DFT results

According to r²SCAN, Ca$_5$Ta$_4$O$_{15}$ in P$\bar{3}$c1 has a V/N of 12.6 Å3/atom. At the r²SCAN level, Fe$_2$Co$_{13}$ in P$\bar{1}$ shows a shear modulus of elasticity of 81 GPa and a tensile modulus of 216 GPa. According to r²SCAN+rVV10, InGeSe in R$\bar{3}$m has an elongation of the Wulff shape of 1, a flatness of the crystal's equilibrium form of 5.32, a relative area of the most exposed facet family in the Wulff construction of 74 %, a weighted surface energy γ̄ (Wulff shape) of 0.29 J/m2, a ΔE$_f$ (5 nm particle) of -0.329 eV atom⁻¹ and a sphericity Ψ of the equilibrium particle shape of 0.59. According to r²SCAN, interstitial He in RbIr2Sb2 in I4/mmm has a binding energy (BE) of one additional He atom of -0.65 eV, a ΔV on adding one He atom of 9.6 Å^3 and a total magnetic moment of the cell with one extra He atom relative to the pristine cell of 0.00 μB. According to r²SCAN, the H$_{\mathrm{i}}$ defect in NaAu$_3$Ge in Pa$\bar{3}$ has a binding energy (BE) of one additional H atom of -0.77 eV, a ΔV on adding one H atom of 4.7 Å^3 and a total magnetic moment of the cell with one extra H atom relative to the pristine cell of 0.00 μB. At the RPBE level, the (10$\bar{1}$1) surface plane of Chevrel-phase Mo$_3$Te$_4$ shows an E$_{vac}$ − E$_F$ of 4.84 eV. At the r²SCAN+rVV10 level, Sr$_2$Ga in Pnma shows a magnetic moment of 0.00 μ_B/atom. According to HSE06, CaSnF6 in R-3 has a computed direct gap E$_g$^dir of 8.13 eV and a computed E$_g$^SOC of 8.10 eV. According to r²SCAN, Sr2NiGe3 in Fmmm has a V/N of 23.6 Å3/atom. According to r²SCAN, Ca$_3$GeH$_2$ in Cmcm has a magnetic moment of 0.00 μ_B/atom. According to r²SCAN, the (21-30) surface of Zr6FeTe2 in P-62m has a specific surface energy of 1.30 J/m2. According to spin-polarised G₀W₀@HSE06, Cs$_2$MnF$_4$ in I4/mmm (start: HSE06) has an E(lowest unoccupied d) − E$_{CBM}$ (G₀W₀/HSE06) of 1.88 eV. According to r²SCAN, LiPdAl$_2$ in Fm$\bar{3}$m has a V/N of 13.9 Å3/atom. When LiPdAl2 (Fm-3m) is measured, the volume is 13.81 Å³/atom (diffraction). At the r²SCAN+rVV10 level, the (20$\bar{1}$) surface plane of Co$_2$Ta$_4$Se$_{13}$ in C2/m (no spin) shows an E$_{vac}$ − E$_F$ of 4.99 eV. According to r²SCAN, the (110) surface plane of SnSiS$_4$ in I$\bar{4}$ has a specific surface energy of 0.46 J/m2. According to r²SCAN, the (100) surface of Ca7SnV8O16 in C2 (remark: may be polar) has a specific surface energy of 0.85 J/m2. According to G0W0 with the Wannier-Mott model (from r²SCAN), HgCd$_3$Se$_4$ in P$\bar{4}$3m (remark: with the binding by the Wannier-Mott model) has a computed G0W0+BSE optical gap of 1.13 eV and a G0W0-BSE energy of the first direct exciton of 1.13 eV. At the the study of adsorption in HSE06+D4 (starting from r²SCAN+rVV10's structures) level, the (010) surface plane of Ag$_2$CdSiTe$_3$Se in Cm shows an adsorption energy of sulfur from HSE06 with the D4 dispersion correction of -0.07 eV. According to r²SCAN+rVV10, Ag$_8$Cd$_3$ZnSi$_4$Te$_8$Se$_8$ in C2 has a shear modulus of elasticity of 14 GPa and a tensile modulus of 38 GPa. At the r²SCAN level, AgAlCr4Te8 in F-43m (remark: the magnetic order is undecided) shows a largest atomic magnetic moment of 3.17 μB, a magnetisation μ$_{0M}$ of 0.37 T and an energy advantage of parallel spin alignment over the best alternative arrangement of 0.0 meV per magnetic atom. According to r²SCAN, CuCdAlTe$_3$ in Cm has a magnetic moment of 0.00 μ_B/atom. According to HSE06, LaAuO2 in R-3m has a computed direct gap E$_g$^dir of 3.82 eV. At the r²SCAN level, a dilute Co solute in Ru$_7$B$_3$ in P6$_3$mc shows an E$_{sol}$(Co) of 0.08 eV, an enthalpy of solution of Co at saturation of 0.08 eV and a Co solute misfit volume ΔV of -2.5 Å^3. According to B3LYP, Au$_2$S in Pn$\bar{3}$m has an enthalpy of formation of -0.28 eV atom⁻¹. At the PBEsol level, CrB-type HfAl in Cmcm shows a mass density of 9.22 g/cc, an energy relative to the most stable decomposition products of 18 meV per atom and a N(E$_F$) of 0.55 per eV per atom. In the lab, it shows a density of 8.97 g/cm³ (Bf type, powder, directly measured density). At the HSE06 level, CoGa$_7$Al$_{24}$N$_{32}$ in Cm shows a computed band gap of 2.82 eV. According to r²SCAN, MgNiSb$_2$ in P$\bar{3}$m1 has a shear modulus of elasticity of 34 GPa and a tensile modulus of 89 GPa. At the r²SCAN+rVV10 level, CaSnO$_2$ in Pmmn shows a magnetic moment of 0.00 μ_B/atom. At the r²SCAN+U level, the neutral V$_{\mathrm{Ni}}$ defect in SrNi$_4$O$_8$ in R$\bar{3}$m (Ni-rich) shows an E$_{form}$ of 4.99 eV. According to derived from HSE06, and from the study of doping limits (r²SCAN+rVV10, against HSE06's band edges), Cu$_2$In$_2$Te$_3$S in C2 has an energy span from the hole-doping limit to the electron-doping limit of 1.07 eV. At the r²SCAN+U level, the (010) surface plane of Rb$_2$VO$_3$ in Cmce (on: anion) shows an energy of adsorption E$_{ad}$ of H bound to an anion of 0.71 eV. At the r²SCAN level, MgZn$_2$Te$_3$ in Cc shows a V/N of 30.3 Å3/atom.